Simulation summary

Q: What does r²SCAN+rVV10 give for rhombohedral Ag2Ni3Sn2 (R-3m)?
A: The electronic DOS in a window of about ±0.2 eV centered on the Fermi energy is 0.434 states/eV per atom.

Q: What does B1WC give for PbZn4S4Te (R3m)?
A: The computed smallest direct gap is 1.577 eV.

Q: What does optB88-vdW give for cubic Co7Al (Fm-3m)?
A: The volume is 11 Å^3/atom.

Task: estimate the DFT-PBEsol result for zinc-blende CdSe (+3% uniaxial strain along [110], other dimensions held).
Answer: ΔE vs. the undeformed cell 5.950 meV/atom and σ_uniaxial (tensile > 0) 2.224 GPa

Q: What does DFT (r2SCAN) give for tetragonal MnZnGe (P4/nmm) (remark: not the ground state)?
A: The lowest q = 0 optical phonon frequency ν_opt (minus sign if imaginary) is 86.43 cm^-1.

Q: What does DFT (LDA) give for tetragonal Y2O2Te (I4/mmm) (at 2.5 GPa)?
A: The volume is 17 Å^3/atom.

Q: What does MACE-MPA-0 (machine-learned potential) give for Cd3SbCl3 (Pm)?
A: The E_form is -0.7 eV/atom.

Q: What does DFT-PBEsol give for orthorhombic SiCN2 (Pmn2_1) (+3% biaxial strain in the (001) plane)?
A: The ΔE vs. the undeformed cell is 22.21 meV/atom and the mean in-plane stress σ_∥ (positive = tensile) is 12.73 GPa.

Q: What does MS1 give for MgCd3TeS2Se (Pm)?
A: The E_form is -0.8 eV/atom.

Q: What does DFT-PBEsol give for A15 V3Ir (Pm-3n) (-1.5% uniaxial strain along [001]) (remark: without LO-TO splitting)?
A: The ω_max(Γ) is 344 cm^-1.

Q: What does DFT (r2SCAN) give for Zr2Ni2Sn (Cmmm)?
A: The volume is 18 Å^3/atom.
When Zr2Ni2Sn (P4/mbm) is measured, the volume is 17.05 Å³/atom (diffraction).

Task: estimate the hybrid DFT (HSE06) result for Al2S2Te (I41md).
Answer: computed band gap 3.6 eV

Task: estimate the DFT (r2SCAN) result for cubic VMg3Se4 (P-43m) (remark: doubtful: the run may have ended in a false, metastable or unconverged electronic or spin state).
Answer: electronic DOS in a window of about ±0.2 eV centered on the Fermi energy 0.764 states/eV per atom

Q: What does r²SCAN+SOC give for monoclinic Cs2Cd2SnTe4 (C2/m)?
A: The E_form is -0.8 eV/atom.

Task: estimate the r²SCAN+D3(BJ)-ATM result for monoclinic NaLiCdI4 (P2/m).
Answer: E_form -1.3 eV/atom

Q: What does DFT (r2SCAN) give for monoclinic Au2Ge2BiSb (Pm) (remark: doubtful: the k-mesh, or the interpolation on it, may be too coarse)?
A: The unit-cell edge length b is 4.032 Å, the unit-cell parameter c is 6.748 Å and the conventional unit-cell parameter β is 91.64 degrees.